{"formula": "C24H12B2N4S4", "sg": "P-1, No. 2", "xc": "DFT (LDA)", "remark": "without LO-TO splitting", "highest zone-center phonon [cm⁻¹]": 3162}
{"formula": "PuNi3", "sg": "Pm-3m", "xc": "DFT-r2SCAN", "volume [Å³ per atom]": 13.9, "measured": "PuNi3 (R-3m): volume 14.64 Å³/atom (diffraction)"}
{"formula": "InYTe2", "sg": "P4/mmm, No. 123", "xc": "DFT (LDA)", "density of states within about 0.4 eV of the Fermi level [states/eV per atom]": 0.388}
{"formula": "YZr3N4", "sg": "P63/mmc", "xc": "r2SCAN+SOC", "volume [Å³ per atom]": 12.6}
{"formula": "WRu", "sg": "P4/nmm", "xc": "DFT-PBEsol", "volume [Å³ per atom]": 14.6}
{"formula": "Rb3MnO4", "sg": "I-42m, No. 121", "case": "in the K3MnO4 lattice", "xc": "DFT-PBEsol", "computed band gap [eV]": 1.04}
{"formula": "Cd2HgS2Te", "sg": "Cm, No. 8", "xc": "CAM-B3LYP", "computed smallest direct gap [eV]": 3.456}
{"formula": "CH8AsN3O4", "sg": "P21/c", "xc": "r2SCAN+D3(BJ)", "volume [Å³ per atom]": 9.1, "measured": "volume 9.58 Å³/atom (295 K, diffraction)"}
{"formula": "Cu2MnHfS4", "sg": "Fmm2, No. 42", "xc": "mBEEF", "magnetic moment [μB per atom]": 0.00}
{"formula": "Sc3TiO", "sg": "Pm-3m, No. 221", "xc": "SevenNet-l3i5 (machine-learned potential)", "remark": "not the ground state", "volume [Å³ per atom]": 17.9}
{"formula": "Y2Mn3CoPb4", "sg": "P-4m2, No. 115", "xc": "DFT-PBEsol", "remark": "not the ground state; doubtful: two programs disagree under PBEsol", "magnetic moment [μB per atom]": 0.87}
{"formula": "Ti5ZnSi2", "sg": "I4/mmm, No. 139", "xc": "DFT-r2SCAN", "density of states within about 0.2 eV of the Fermi level [states/eV per atom]": 0.903}
{"formula": "RbPbCl3", "sg": "R-3", "xc": "DFT-r2SCAN", "computed band gap [eV]": 4.10}
{"formula": "CaNiSn", "sg": "P4/nmm, No. 129", "xc": "DFT-PBEsol", "density [g/cm³]": 5.513, "mean distance to the nearest neighbour [Å]": 2.723, "lattice constant a [Å]": 4.405, "lattice constant c [Å]": 6.750, "mean distance from the Ni site to its 4 nearest neighbours [Å]": 2.561}
{"formula": "Cr3Si-type Mo3Pt", "xc": "PET-OMat-S (machine-learned potential)", "formation energy [eV per atom]": -0.13}
{"formula": "CaLi4Sb2", "sg": "R-3m", "xc": "DFT-HSE06", "volume [Å³ per atom]": 21.7}
{"formula": "La2Te2S", "sg": "R-3m, No. 166", "case": "(0001) biaxial strain, ε = +3%", "xc": "HSE06+D3", "strain normal to the (0001) plane [%]": -2.304}
{"formula": "LiBa2CuO4", "sg": "P4/mmm, No. 123", "case": "in the LiSr2CuO4 lattice", "xc": "DFT-PBEsol", "mean distance to the nearest neighbour [Å]": 2.062, "mean distance from the Ba site to its 8 nearest neighbours [Å]": 2.591}
{"formula": "MnVSe3", "sg": "P21/m, No. 11", "case": "(001) biaxial strain, ε = +1.5%", "xc": "rVV10", "density of states within about 0.2 eV of the Fermi level [states/eV per atom]": 0.552, "largest spin moment on one atom [μB]": 3.084, "energy relative to the unstrained cell [meV/atom]": 1.880, "mean in-plane stress, positive in tension [GPa]": 1.036}
{"formula": "USb2", "sg": "Pnma, No. 62", "xc": "DFT (LDA)", "computed band gap [eV]": 0.00, "measured": "USb2 (P4/nmm): band gap 0 eV (a metal, no gap)"}
{"formula": "Mg3IrO6", "sg": "R-3, No. 148", "xc": "DFT-PBEsol", "remark": "doubtful: two programs disagree under PBEsol", "reflectance at 589 nm [%]": 31.02, "extinction coefficient at 589 nm": 1.583, "extinction coefficient at 193 nm": 1.317}
{"formula": "HfFePd6", "sg": "P4/mmm, No. 123", "case": "(001) biaxial strain, ε = -2.4%", "xc": "HSE12s", "computed band gap [eV]": 0.00}
{"formula": "PdAl2", "sg": "Fm-3m, No. 225", "case": "under 4 GPa pressure", "xc": "DFT (LDA)", "density of states within about 0.2 eV of the Fermi level [states/eV per atom]": 0.373, "mean Fermi velocity [10⁵ m/s]": 10.72}
{"formula": "Ni2Co5Cu", "sg": "Cmmm", "xc": "EAM (force field)", "bulk modulus [GPa]": 173}
{"formula": "CH4N2Se", "sg": "P4/nmm, No. 129", "xc": "GLLB-SC", "electron effective mass [electron masses]": 0.97}
{"formula": "Ru3Mo3Ni2", "sg": "P4mm, No. 99", "xc": "DFT-r2SCAN", "bulk modulus [GPa]": 269}
{"formula": "In3Al2Ga2Sb2As5", "sg": "Cm", "xc": "PET-OMat-S (machine-learned potential)", "shear modulus (Hill average) [GPa]": 28.03, "Young's modulus (Hill average) [GPa]": 70.86, "Poisson's ratio (Hill average)": 0.264, "Vickers hardness (empirical estimate) [GPa]": 4.232, "longitudinal speed of sound in a polycrystal [km/s]": 4.210, "transverse speed of sound in a polycrystal [km/s]": 2.384}
{"formula": "MgGeO3", "sg": "R3, No. 146", "xc": "DFT-r2SCAN", "volume [Å³ per atom]": 9.5, "measured": "MgGeO3 (C2/c): volume 10.88 Å³/atom (293 K, diffraction)"}
{"formula": "L12 TiCo3", "case": "(110) biaxial strain, ε = -1.5%", "xc": "PET-OMat-S (machine-learned potential)", "energy relative to the unstrained cell [meV/atom]": 5.863, "mean in-plane stress, positive in tension [GPa]": -5.753}
{"formula": "ZrNbSi2Bi2", "sg": "P4mm, No. 99", "xc": "DFT-r2SCAN", "remark": "without LO-TO splitting", "highest zone-center phonon [cm⁻¹]": 329}
{"formula": "Pt2Fe5Pd", "sg": "Imm2, No. 44", "xc": "optPBE-vdW", "density of states within about 0.2 eV of the Fermi level [states/eV per atom]": 1.033, "spin polarisation near the Fermi level [%]": -66.21, "largest spin moment on one atom [μB]": 2.721}
{"formula": "D019 V3Sn", "sg": "P63/mmc, No. 194", "xc": "r2SCAN+rVV10", "formation energy [eV per atom]": -0.09, "measured": "V3Sn (cubic, Pm-3n): formation enthalpy -66.9 kJ/mol (298 K)"}